tetragonal SrPbN2 in I-42d, tetragonal by hybrid DFT (HSE06) => calculated E_gap 1.2 eV
tetragonal MgNa2SiSe4 in I-42m, tetragonal by PET-OMAD-S (machine-learned potential) (remark: without LO-TO splitting) => maximum zone-center phonon frequency (no LO-TO splitting) 433 cm-1
tetragonal MoRuHg in I4mm, tetragonal by hybrid DFT (HSE06) => B_0 162 GPa
hexagonal MoP in P-6m2, hexagonal, [0001]–[11-20] shear strain: +4.5% by DFT-PBEsol => calculated E_gap 0.0 eV; vs measured: unstrained MoP (P-6m2): band gap 0 eV (a metal, no gap)
monoclinic Cu2CdSiSSe3 in Cm, monoclinic by EV93 (remark: doubtful) => average ε_∞ 7.885, isotropically averaged refractive index n(λ → ∞) 2.808
hexagonal Re9C2N in P-62m, hexagonal by DFT (r2SCAN) => calculated E_gap 0.0 eV
Nb2AuC in R-3m, +0.5% biaxial strain in the (10-10) plane by MACE-MPA-0 (machine-learned potential) => frequency of the lowest Γ-point optical mode (negative values denote imaginary frequencies) 66.73 cm-1
Ti2WIn in P4/mmm, +2% uniaxial strain along [110] by hybrid DFT (HSE06) => frequency of the lowest Γ-point optical mode (negative values denote imaginary frequencies) 114.9 cm-1
rhombohedral Mn in R-3m, rhombohedral, at a pressure of 15 GPa by rev-vdW-DF2 => D(E) averaged from about 0.2 eV below to about 0.2 eV above E_F 1.360 states/eV per atom, average Fermi velocity 3.069 10⁵ m/s
AgCu2AsS4 in I-42m by PET-OMAD-S (machine-learned potential) => volume per atom 19 A^3/atom
Hg4SSeTe2 in P3m1 by PET-OMAD-S (machine-learned potential) => isotropic shear modulus μ (Hill approximation) 12.56 GPa, isotropic Young's modulus in the Voigt–Reuss–Hill (VRH) scheme 34.46 GPa, elastic constant C11 61.37 GPa, elastic constant C12 39.92 GPa, elastic constant C13 30.32 GPa, elastic constant C33 80.06 GPa
tetragonal BaAgAl in P4/nmm, tetragonal by HSEsol => volume per atom 29 A^3/atom
LiNbSeO6 in R3 by DFT-PBEsol => isotropically averaged refractive index n(λ → ∞) 2.470, refractive index difference n_e − n_o 0.054
triclinic Ti4Ta4CrMo in P-1, triclinic, -3.6% biaxial (001) strain at constant perpendicular cell length by hybrid DFT (HSE06) => calculated E_gap 0.0 eV
trigonal NaLiV2S4 in P-3m1, trigonal by DFT-PBEsol => E_f -1.2 eV per atom
rhombohedral Ga4AlBN6 in R3, rhombohedral, +2% [0001] uniaxial strain by DFT-PBEsol => static k value 11
tetragonal Ag2LuGaSe4 in I-4, tetragonal by DFT-PBEsol (remark: doubtful) => average ε_∞ 7.736, isotropically averaged refractive index n(λ → ∞) 2.781
tetragonal SrMgO2 in I41/amd, tetragonal by DFT-PBEsol => E_f -2.6 eV per atom
monoclinic SrNa2SiSSe3 in Cm, monoclinic by hybrid DFT (HSE06) => calculated E_gap 3.2 eV
monoclinic FeOsC8O8 in C2/m, monoclinic by r²SCAN+rVV10 => calculated E_gap 2.7 eV
triclinic MgZnSeS in P1, triclinic, +2.4% biaxial (001) strain at constant perpendicular cell length by PET-MAD-S 1.6 (machine-learned potential) => strain energy 10.08 meV per atom, average in-plane stress (σ_xx + σ_yy)/2 (tensile > 0) 2.882 GPa
Cu2CdPbS2Te2 in Fmm2, at 2 GPa by SG4 => volume per atom 25 A^3/atom
orthorhombic YPd in Cmcm, orthorhombic by MS-PBEl => D(E) averaged from about 0.2 eV below to about 0.2 eV above E_F 0.677 states/eV per atom, average Fermi velocity 4.699 10⁵ m/s
orthorhombic Mg3ZnO4 in Pmmm, orthorhombic, at a pressure of 4 GPa by DFT (r2SCAN) => volume per atom 9 A^3/atom